c-C$_{3}$N$_{4}$, NSP calculation by r2SCAN => bulk modulus K 461 GPa [observed: C3N4 (I-42m): bulk modulus = 383 GPa (single crystal, single-crystal XRD on decompression)]
rhombohedral perovskite LaCuO$_{3}$ by r2SCAN => bulk modulus K 175 GPa
YCoGa$_{5}$ (P4/mmm) by r2SCAN => bulk modulus K 97 GPa
EuNiGa4 (Cmcm) by r2SCAN => bulk modulus K 78 GPa